Relaxed structures from a DFT study of Pd on Pb's site in PbTiO3 (P4mm)

They can include metastable forms and reference structures, such as a clean host or a free molecule. Learned potentials proposed many of the starting structures, and made any amorphous part.

A periodic cell (O36Pb11PdTi12, charge +1, net moment 1 μB), relaxed in HSE06:
60
Lattice="7.6846 -3.8423 4.4826 3.8423 7.6846 -4.4826 -3.8423 7.6846 4.4826" pbc="T T T"
Pd 3.838 7.686 -3.157
O 3.838 5.818 -2.815
Ti 5.889 5.699 -2.414
O 1.848 5.731 -0.681
O 5.818 5.757 -0.699
O 1.847 9.651 -0.675
O 1.999 1.974 -0.585
Pb 7.723 3.848 0.022
Pb 3.881 3.876 0.033
Pb -0.043 3.895 0.056
Pb -0.032 7.684 0.123
Pb 7.649 7.738 0.085
Pb -0.021 11.477 0.067
Pb 3.903 11.5 0.086
Pb 3.856 7.711 0.177
O 1.967 0.002 1.592
O 3.869 1.933 1.623
O 7.664 1.908 1.635
O 1.902 3.848 1.626
O 5.768 3.849 1.632
O 9.556 3.849 1.613
O 3.831 5.76 1.626
O 7.653 5.779 1.647
O 5.758 -0.005 1.656
O -0.008 1.868 1.668
O -0.006 5.757 1.653
O 1.919 7.685 1.657
O 5.744 7.692 1.653
O -0.003 9.608 1.655
O 3.841 9.614 1.658
O 1.899 11.527 1.66
Ti 9.492 1.846 2.086
Ti 5.764 1.923 2.097
Ti 2.037 2 2.052
Ti 5.735 5.748 2.109
Ti 1.907 5.763 2.1
Ti 9.482 5.844 2.09
Ti 1.916 9.599 2.117
Ti 5.78 9.615 2.199
O 5.782 1.911 3.82
O 1.986 1.956 3.77
O 1.931 5.745 3.819
O 5.766 5.771 3.83
O 1.921 9.605 3.835
O 5.712 -1.857 3.895
O -1.842 5.708 3.904
O 5.705 9.549 3.901
Pb 0.007 7.66 4.511
Pb 3.814 7.626 4.561
Pb 3.85 3.84 4.675
O 0.039 5.748 6.138
O 5.779 0.008 6.151
O 3.847 1.898 6.2
O 1.925 3.839 6.188
O 5.777 3.839 6.206
O 3.857 5.78 6.195
O 5.78 7.679 6.154
Ti 5.757 1.938 6.684
Ti 5.766 5.743 6.679
Ti 1.964 5.768 6.673

A periodic cell (O36Pb11PdTi12, charge +2), relaxed in HSE06 with forces of up to 0.31 eV/Å left:
60
Lattice="7.6846 -3.8423 4.4826 3.8423 7.6846 -4.4826 -3.8423 7.6846 4.4826" pbc="T T T"
Pd 3.85 7.853 -3.323
O 3.786 5.804 -3.017
Ti 5.766 5.708 -2.417
O 1.97 5.787 -0.794
O 1.906 9.534 -0.753
O 5.665 5.711 -0.698
O 2.015 1.911 -0.577
Pb 7.414 3.767 -0.066
Pb 0.04 11.48 0.02
Pb 0.088 3.917 0.09
Pb 3.823 3.873 0.1
Pb 0.021 7.652 0.1
Pb 3.809 7.659 0.133
Pb 7.574 7.779 0.108
Pb 3.829 11.461 0.142
O 9.73 4.532 0.479
O 0.066 2.085 1.647
O 7.749 2.05 1.621
O 5.724 3.833 1.639
O 3.859 1.874 1.727
O 1.98 3.887 1.7
O 0.027 5.738 1.719
O 7.666 5.739 1.656
O 3.825 5.79 1.706
O 1.914 7.665 1.708
O 5.771 7.678 1.663
O 0 9.573 1.664
O 3.821 9.6 1.708
O 1.879 11.499 1.66
O 1.874 0.005 1.794
O 5.833 -0.047 1.801
Ti 9.599 1.69 1.974
Ti 9.523 5.959 2.02
Ti 5.784 1.898 2.135
Ti 5.739 5.736 2.141
Ti 1.995 2.003 2.158
Ti 1.916 5.772 2.228
Ti 1.887 9.559 2.15
Ti 5.746 9.563 2.228
O 5.8 1.964 3.844
O 1.97 1.973 3.883
O -1.833 5.737 3.942
O 5.752 5.736 3.858
O 5.676 9.457 3.927
O 1.904 9.566 3.885
O 1.934 5.769 3.968
O 5.905 -2.035 4.068
Pb 3.888 3.78 4.633
Pb 3.788 7.585 4.556
Pb -0.042 7.67 4.632
O 5.742 0.07 6.183
O 3.829 1.915 6.216
O 5.794 3.812 6.193
O 3.83 5.702 6.199
O 0.011 5.77 6.245
O 5.748 7.593 6.186
O 1.886 3.857 6.26
Ti 1.976 5.674 6.599
Ti 5.766 1.968 6.717
Ti 5.79 5.668 6.688

A periodic cell (O36Pb11PdTi12, charge +1, net moment 1 μB), relaxed in DD-RSH-CAM with forces of up to 0.18 eV/Å left:
60
Lattice="7.6846 -3.8423 4.4826 3.8423 7.6846 -4.4826 -3.8423 7.6846 4.4826" pbc="T T T"
Pd 3.84 7.681 -3.135
O 3.848 5.712 -2.868
Ti 5.848 5.65 -2.415
O 1.893 5.717 -0.702
O 5.83 5.702 -0.707
O 1.905 9.661 -0.703
O 1.988 1.979 -0.588
Pb -0.037 3.865 0.048
Pb 3.862 3.876 0.062
Pb 7.671 3.855 0.073
Pb -0.038 7.69 0.122
Pb 7.652 7.747 0.097
Pb -0.021 11.513 0.063
Pb 3.905 11.493 0.104
Pb 3.862 7.715 0.205
O 3.842 1.915 1.628
O -0.005 1.968 1.593
O 5.764 3.845 1.615
O 1.918 3.881 1.631
O 3.84 5.773 1.639
O 1.918 7.687 1.645
O 1.871 -0.003 1.662
O 5.759 -0.001 1.65
O 7.683 1.922 1.652
O 9.653 3.844 1.658
O 7.681 5.749 1.65
O -0.006 5.775 1.658
O 5.775 7.685 1.662
O 0.004 9.595 1.677
O 3.848 9.591 1.673
O 1.933 11.494 1.666
Ti 1.988 2.046 2.046
Ti 9.539 1.806 2.08
Ti 5.757 1.927 2.091
Ti 1.901 5.781 2.103
Ti 5.746 5.751 2.113
Ti 9.537 5.886 2.08
Ti 1.912 9.585 2.126
Ti 5.779 9.615 2.206
O 1.952 1.981 3.749
O 5.752 1.936 3.795
O 5.76 5.748 3.816
O 1.903 5.789 3.812
O 1.922 9.585 3.839
O 5.693 -1.843 3.881
O -1.848 5.703 3.891
O 5.719 9.53 3.898
Pb 3.824 7.623 4.586
Pb 0.054 7.657 4.557
Pb 3.846 3.839 4.679
O 5.753 0.039 6.145
O 0.011 5.773 6.135
O 3.84 1.927 6.2
O 1.901 3.843 6.209
O 5.772 3.844 6.198
O 3.843 5.765 6.21
O 5.763 7.649 6.155
Ti 5.761 1.949 6.683
Ti 5.767 5.736 6.686
Ti 1.946 5.763 6.673

A periodic cell (O36Pb11PdTi12), relaxed in DD-RSH-CAM:
60
Lattice="7.6846 -3.8423 4.4826 3.8423 7.6846 -4.4826 -3.8423 7.6846 4.4826" pbc="T T T"
Pd 3.841 7.684 -2.989
O 3.843 5.71 -2.811
Ti 5.831 5.708 -2.398
O 1.878 5.731 -0.692
O 5.819 5.742 -0.695
O 1.889 9.645 -0.685
O 1.995 1.986 -0.618
Pb -0.028 3.826 0.072
Pb 3.866 3.866 0.063
Pb 7.729 3.853 0.072
Pb -0.024 7.685 0.131
Pb 7.666 7.722 0.104
Pb -0.015 11.544 0.089
Pb 3.878 11.506 0.108
Pb 3.857 7.707 0.189
O 5.746 -0.006 1.645
O 3.856 1.941 1.615
O 7.672 1.901 1.634
O 5.778 3.849 1.628
O 1.93 3.861 1.617
O -0.005 5.754 1.648
O 3.843 5.769 1.639
O 7.673 5.777 1.644
O 1.976 0 1.655
O -0.004 1.975 1.658
O 9.551 3.847 1.667
O 1.915 7.685 1.651
O 5.763 7.692 1.661
O -0.001 9.612 1.658
O 3.846 9.598 1.669
O 1.931 11.512 1.654
Ti 5.761 1.926 2.084
Ti 9.544 1.86 2.089
Ti 1.984 1.988 2.059
Ti 1.908 5.762 2.096
Ti 5.756 5.753 2.107
Ti 9.544 5.829 2.096
Ti 1.913 9.602 2.119
Ti 5.778 9.615 2.19
O 5.758 1.93 3.791
O 1.972 1.969 3.763
O 1.917 5.745 3.801
O 5.764 5.751 3.812
O 1.916 9.604 3.824
O 5.694 -1.846 3.863
O -1.842 5.698 3.869
O 5.713 9.541 3.882
Pb 3.823 7.646 4.591
Pb -0.013 7.664 4.554
Pb 3.841 3.837 4.675
O 5.748 0.021 6.134
O 0.018 5.745 6.124
O 5.749 7.666 6.136
O 3.843 1.919 6.188
O 1.912 3.838 6.187
O 5.78 3.841 6.183
O 3.841 5.768 6.185
Ti 5.762 1.932 6.659
Ti 5.765 5.749 6.656
Ti 1.937 5.764 6.651

A periodic cell (O36Pb11PdTi12, charge -1, net moment 1 μB), relaxed in DD-RSH-CAM:
60
Lattice="7.6846 -3.8423 4.4826 3.8423 7.6846 -4.4826 -3.8423 7.6846 4.4826" pbc="T T T"
Pd 3.842 7.684 -3.079
O 3.843 5.568 -2.746
Ti 5.803 5.737 -2.402
O 1.886 5.747 -0.69
O 5.821 5.76 -0.7
O 1.897 9.63 -0.685
O 1.979 1.982 -0.608
Pb -0.024 3.834 0.103
Pb 3.859 3.866 0.066
Pb 7.723 3.86 0.098
Pb -0.019 7.686 0.135
Pb 7.675 7.713 0.111
Pb -0.011 11.538 0.125
Pb 3.867 11.509 0.115
Pb 3.864 7.709 0.158
O 7.657 1.857 1.63
O 3.876 1.985 1.595
O 1.971 3.881 1.591
O 5.806 3.864 1.634
O 3.862 5.785 1.625
O 7.665 5.823 1.631
O 1.921 7.685 1.636
O 1.966 11.492 1.646
O 2.121 0.003 1.709
O 5.722 -0.018 1.664
O -0.003 2.117 1.718
O 9.408 3.845 1.73
O -0.001 5.749 1.658
O 5.764 7.708 1.66
O 0 9.614 1.675
O 3.857 9.584 1.668
Ti 1.962 1.96 2.049
Ti 5.761 1.934 2.085
Ti 9.57 1.894 2.09
Ti 1.926 5.757 2.089
Ti 5.772 5.766 2.107
Ti 9.577 5.801 2.095
Ti 1.927 9.605 2.12
Ti 5.777 9.611 2.202
O 1.981 1.977 3.751
O 5.749 1.955 3.792
O 1.937 5.722 3.792
O 5.77 5.745 3.813
O 1.931 9.602 3.824
O 5.688 -1.865 3.875
O -1.855 5.703 3.879
O 5.719 9.544 3.9
Pb -0.006 7.662 4.587
Pb 3.834 7.654 4.619
Pb 3.837 3.83 4.672
O 5.716 0.04 6.132
O 0.031 5.703 6.112
O 5.713 7.644 6.135
O 3.837 1.936 6.198
O 1.915 3.824 6.192
O 5.779 3.84 6.185
O 3.827 5.75 6.193
Ti 5.756 1.925 6.663
Ti 1.922 5.752 6.659
Ti 5.754 5.752 6.661

A periodic cell (O36Pb11PdTi12, charge -2), relaxed in DD-RSH-CAM:
60
Lattice="7.6846 -3.8423 4.4826 3.8423 7.6846 -4.4826 -3.8423 7.6846 4.4826" pbc="T T T"
O 3.832 5.686 -2.657
Ti 5.724 5.809 -2.325
Ti 1.969 9.578 -2.265
O 2.109 1.813 -0.637
O 1.888 5.753 -0.605
O 5.799 5.763 -0.615
O 1.804 9.613 -0.555
Pb 3.842 3.8 0.146
Pb 7.788 3.851 0.149
Pb -0.014 4.016 0.096
Pb 0 7.746 0.129
Pb 7.696 7.658 0.143
Pb 3.808 11.539 0.144
Pb 3.847 7.693 0.163
Pb -0.02 11.605 0.19
O 1.904 3.824 1.641
O 5.774 -0.034 1.701
O 3.872 1.934 1.655
O 7.683 1.872 1.663
O 5.777 3.836 1.669
O -0.008 5.783 1.708
O 3.842 5.752 1.657
O 7.677 5.786 1.652
O 1.927 7.681 1.668
O 5.751 7.686 1.656
O -0.02 9.59 1.653
O 3.838 9.599 1.667
O 1.914 11.519 1.672
O 2.024 -0.004 1.811
O 9.498 3.845 1.826
O -0.005 1.918 2.098
Ti 5.77 1.908 2.103
Ti 1.921 5.745 2.115
Ti 5.79 5.748 2.099
Ti 1.9 9.614 2.118
Ti 5.78 9.612 2.132
Ti 1.867 1.876 2.197
Ti 9.65 1.98 2.159
O 5.599 -2.031 3.819
O 5.784 1.902 3.817
O 1.929 5.71 3.813
O 5.807 5.748 3.804
O 1.891 9.606 3.824
O 5.737 9.582 3.829
O 2.031 1.923 3.902
O -1.896 5.722 3.867
Pd 7.705 -2.52 4.145
Pb 3.837 3.811 4.568
Pb -0.092 7.688 4.643
Pb 3.86 7.698 4.608
O 3.834 5.749 5.933
O 1.937 3.821 6.107
O 5.752 3.833 6.129
O 0.009 5.705 6.124
O 5.784 -0.007 6.157
O 3.855 1.891 6.171
O 5.72 7.652 6.18
Ti 1.931 5.727 6.582
Ti 5.711 5.728 6.609
Ti 5.744 1.92 6.653

A periodic cell (O36Pb11PdTi12, charge +1, net moment 1 μB), relaxed in DD-RSH-CAM:
60
Lattice="7.6846 -3.8423 4.4826 3.8423 7.6846 -4.4826 -3.8423 7.6846 4.4826" pbc="T T T"
Pd 3.837 7.686 -3.159
O 3.837 5.83 -2.806
Ti 5.887 5.699 -2.416
O 1.841 5.726 -0.695
O 5.823 5.753 -0.714
O 1.841 9.654 -0.69
O 2.003 1.976 -0.597
Pb 7.722 3.848 0.038
Pb 3.882 3.877 0.048
Pb -0.043 3.896 0.069
Pb -0.032 7.684 0.138
Pb 7.649 7.739 0.098
Pb -0.022 11.476 0.081
Pb 3.904 11.499 0.1
Pb 3.856 7.71 0.195
O 1.956 0.001 1.592
O 3.869 1.932 1.623
O 7.664 1.909 1.635
O 1.906 3.847 1.627
O 5.768 3.85 1.634
O 9.566 3.849 1.615
O 3.834 5.764 1.628
O 7.655 5.779 1.646
O 5.76 -0.006 1.653
O -0.007 1.857 1.675
O -0.006 5.756 1.652
O 1.921 7.686 1.658
O 5.744 7.693 1.653
O -0.003 9.61 1.656
O 3.842 9.611 1.659
O 1.901 11.527 1.66
Ti 2.037 1.999 2.049
Ti 9.491 1.847 2.085
Ti 5.765 1.922 2.093
Ti 5.74 5.749 2.108
Ti 1.908 5.763 2.098
Ti 9.483 5.843 2.089
Ti 1.916 9.6 2.117
Ti 5.779 9.615 2.199
O 5.783 1.909 3.803
O 1.991 1.958 3.753
O 1.928 5.745 3.804
O 5.769 5.772 3.816
O 1.919 9.606 3.822
O 5.708 -1.856 3.881
O -1.838 5.707 3.891
O 5.702 9.549 3.889
Pb 0.006 7.66 4.524
Pb 3.813 7.625 4.575
Pb 3.85 3.84 4.694
O 0.036 5.748 6.136
O 5.777 0.008 6.151
O 3.847 1.901 6.203
O 1.924 3.838 6.189
O 5.779 3.839 6.208
O 3.854 5.779 6.198
O 5.778 7.68 6.154
Ti 5.758 1.936 6.682
Ti 5.765 5.745 6.677
Ti 1.959 5.768 6.67

A periodic cell (O36Pb11PdTi12, charge +2), relaxed in DD-RSH-CAM with forces of up to 0.15 eV/Å left:
60
Lattice="7.6846 -3.8423 4.4826 3.8423 7.6846 -4.4826 -3.8423 7.6846 4.4826" pbc="T T T"
Pd 3.854 7.851 -3.336
O 3.777 5.806 -3.008
Ti 5.763 5.712 -2.424
O 1.961 5.764 -0.815
O 1.907 9.541 -0.779
O 5.665 5.701 -0.72
O 2.02 1.913 -0.591
Pb 7.414 3.764 -0.044
Pb 0.037 11.473 0.031
Pb 0.095 3.929 0.116
Pb 3.816 3.878 0.115
Pb 0.015 7.655 0.117
Pb 7.558 7.794 0.13
Pb 3.814 7.659 0.155
Pb 3.842 11.469 0.152
O 9.727 4.556 0.495
O 7.744 2.024 1.617
O 0.074 2.071 1.645
O 5.734 3.834 1.634
O 3.863 1.879 1.717
O 1.979 3.89 1.7
O 0.032 5.751 1.719
O 3.832 5.787 1.7
O 7.665 5.762 1.658
O 1.927 7.667 1.704
O 5.759 7.687 1.669
O 0.004 9.563 1.669
O 3.821 9.607 1.709
O 1.881 11.497 1.656
O 5.825 -0.056 1.803
O 1.869 0.007 1.783
Ti 9.596 1.663 1.968
Ti 9.52 5.98 2.012
Ti 5.781 1.896 2.133
Ti 5.746 5.739 2.137
Ti 1.889 9.559 2.148
Ti 1.997 2.007 2.151
Ti -1.913 5.804 2.238
Ti 1.922 5.773 2.223
Ti 5.744 9.569 2.234
O 5.798 1.967 3.827
O 5.754 5.73 3.841
O 1.978 1.969 3.862
O -1.832 5.73 3.936
O 1.943 5.771 3.948
O 5.671 9.459 3.923
O 1.912 9.582 3.87
O 5.901 -2.036 4.067
Pb 3.783 7.568 4.569
Pb -0.04 7.662 4.648
Pb 3.879 3.784 4.656
O 5.748 0.084 6.174
O 3.827 1.918 6.226
O 5.789 3.807 6.198
O 3.82 5.701 6.215
O 0.011 5.763 6.243
O 5.751 7.573 6.175
O 1.887 3.856 6.269
Ti 1.97 5.672 6.617
Ti 5.789 5.666 6.686
